DFT results

Compound; Symmetry; Theory; Volume per atom [Å³ per atom]; experiment
Li3Al2; R-3m; rVV10; 16.0; -
CsCl-type YMg; -; B3LYP; 28.0; volume = 27.65 Å³/atom (diffraction)
zinc blende ZnTe; -; revPBE; 30.4; volume = 28.22 Å³/atom (diffraction)
NaInSe2; R-3m; BLYP; 26.4; volume = 23.79 Å³/atom (diffraction)
cotunnite (PbCl2); Pnma; PET-OMATPES (a learned potential that was trained on r²SCAN), at its own relaxed structure and not DFT's; 26.7; volume = 25.91 Å³/atom (diffraction)
bismuthyl iodate; Pca21; HSE; 15.2; volume = 14.96 Å³/atom (296 K, diffraction)
half-Heusler niobium iron antimonide; -; HSEsol; 16.6; -
alunite (KAl3(SO4)2(OH)6); -; GGA-PBEsol; 9.3; volume = 9.42 Å³/atom (diffraction)
Cu3CdTi4O12; Im-3; r²SCAN; 10.1; volume = 10.09 Å³/atom (diffraction)
SrBi2O6; P-31m; r²SCAN+D4; 15.8; volume = 15.77 Å³/atom (diffraction)
delafossite palladium cobalt oxide; R-3m; vdW-DF-cx; 10.2; -
triiron silicide; Fm-3m; AM05; 10.5; volume = 11.34 Å³/atom (diffraction)
MoSi2-type OsAl2; -; HSE; 13.7; -
Cs2Sb; Pnma; BEEF-vdW; 52.9; volume = 46.27 Å³/atom (diffraction)
gadolinium orthoaluminate perovskite; Pnma; r²SCAN; 10.4; volume = 10.38 Å³/atom (295 K, diffraction)
CaFeSi2O6; C2/c; vdW-DF3-opt2; 11.1; volume = 11.27 Å³/atom (diffraction)
Tl2CeP2S7; P21/c; PBE0; 27.2; volume = 25.06 Å³/atom (175 K, diffraction)
calcite-type nickelous carbonate; -; GGA-PBE; 9.2; volume = 9.05 Å³/atom (diffraction)
zinc-blende HgSe; F-43m; SCAN; 29.0; volume = 28.15 Å³/atom (diffraction)
barium nickel tantalate; P-3m1; RPBE; 14.3; volume = 13.53 Å³/atom (diffraction)
sodium indate; R-3m; r²SCAN0; 12.1; -
cubic Laves phase ScAl2; -; optB86b-vdW; 17.9; -
B2 HoRh; -; r²SCANh; 19.2; volume = 19.26 Å³/atom (diffraction)
orthorhombic molybdenum hemicarbide; -; GGA-PBE; 12.5; -